When LaFeO3 (Imma) is calculated with r²SCAN, the bulk modulus is 179 GPa. Experiment gives LaFeO3 (Pnma) a bulk modulus of 175 GPa (powder, 110 K, high-pressure neutron diffraction to 6.4 GPa). We ran SevenNet-0 (machine-learned potential) on orthorhombic RuCrAs2 (Pmc21) and found that its bulk modulus is 121 GPa. When rhombohedral HfTiNi2Si2 (R3m) is calculated with MACE-MPA-0+D3(BJ) (machine-learned potential), the bulk modulus is 169 GPa. We ran GGA-PBEsol on tetragonal TiAl8 (I4/mmm) and found that its bulk modulus is 93 GPa.